Calculated properties

| crystal | symmetry | case | method | remark | result | experiment |
|---|---|---|---|---|---|---|
| ZrAlB4 | Pmmm, No. 47 | O substitutional on B (site 1 of 2), on 1 of 16 sublattice sites | DFT-LDA | - | density of states within about 0.4 eV of the Fermi level 0.200 states/eV per atom | - |
| ordered LiTa0.5Nb0.5O3 | R3, No. 146 | Ti substitutional on Ta, on 1 of 4 sublattice sites | r2SCAN+rVV10 | - | largest spin moment on one atom 0.161 μB | - |
| face-centered cubic Sc | - | - | GGA-PBE | - | volume 25 Å³ per atom | volume 23.41 Å³/atom (diffraction) |
| Ga2AlSbAs2 | Cm, No. 8 | - | optB88-vdW | doubtful: the gap is so narrow that the bands may be inverted | electron effective mass 0.04 electron masses | - |
| Li2HCl | R-3m, No. 166 | - | GGA-PBE | - | hole mass (harmonic mean over directions) 0.775 m_e | - |
| Nb5CrGa2 | P-4m2, No. 115 | - | GGA-PBEsol | - | calculated band gap 0.0 eV | - |
| ordered Hf0.25Zr0.25Ti0.5O2 | Imm2, No. 44 | Al substitutional on Ti (site 2 of 2), 25% Al substitution | WC | doubtful: the moment doesn't fit the electron count, so bands are partly filled on this k-mesh | net spin moment of the cell 0.551 μB; largest spin moment on one atom 0.053 μB | - |
| PtPdCo2Si4 | Pm | - | GGA-PBE | - | mean distance from Si to its 6 nearest neighbours 2.422 Å | - |